{"compound": "cobalt chloride (CoCl₂)", "space_group": "Pbca", "experiment": "CoCl2 (hexagonal, R-3m): formation enthalpy = -312.5 kJ/mol (298 K)", "method": "DFT-PBE", "formation energy per atom [eV atom⁻¹]": -0.53}
{"compound": "TiMnFe", "space_group": "Cmcm", "method": "DFT (r2SCAN)", "K0 [GPa]": 119}
{"compound": "double perovskite Ba₂MgMoO₆", "method": "r2SCAN+U", "density [g cm⁻³]": 6.14, "energy above the convex hull of competing phases [meV per atom]": -39}
{"compound": "Ni2N", "space_group": "P4/mmm", "method": "DFT (r2SCAN)", "shear modulus [GPa]": 85, "Young's modulus [GPa]": 229}
{"compound": "Sr₃Bi₂Si₃O₁₂", "space_group": "P-3", "method": "HSEsol", "magnetic moment per atom [μB per atom]": 0.00}
{"compound": "Rb₂Ba₂BiI₃", "space_group": "R-3m", "method": "r2SCAN+rVV10", "formation energy per atom [eV atom⁻¹]": -1.65}
{"compound": "Eu2Rh5B4", "space_group": "Fmmm", "method": "DFT (r2SCAN)", "K0 [GPa]": 176}
{"compound": "LaYSi₂O₇", "space_group": "C2", "system": "temperature: 1200", "method": "PET-MAD corrected by r2SCAN, by classical dynamics at 300 K", "coefficient of linear thermal expansion (CLTE) at 300 K from MD simulations using a DFT-corrected machine-learning potential [10⁻⁶/K]": 4.3}
{"compound": "CsHgBr₃", "space_group": "Pm-3m", "method": "r2SCAN+rVV10", "shear modulus [GPa]": 12, "Young's modulus [GPa]": 31}
{"compound": "manganese chromate (MnCrO₄)", "space_group": "P2/c", "method": "r2SCAN+U", "formation energy per atom [eV atom⁻¹]": -1.91}
{"compound": "GdIr₃Be₂", "space_group": "P6/mmm", "method": "DFT (r2SCAN)", "density [g cm⁻³]": 14.33, "cohesive energy (E_coh) [eV atom⁻¹]": 6.20, "DOS at the Fermi level [per eV per atom]": 0.51}
{"compound": "monoclinic europium orthoniobate", "experiment": "band gap = 4.73 eV (monoclinic fergusonite, powder, UV-vis diffuse reflectance)", "method": "hybrid DFT (HSE06)", "calculated band gap Eg [eV]": 3.33}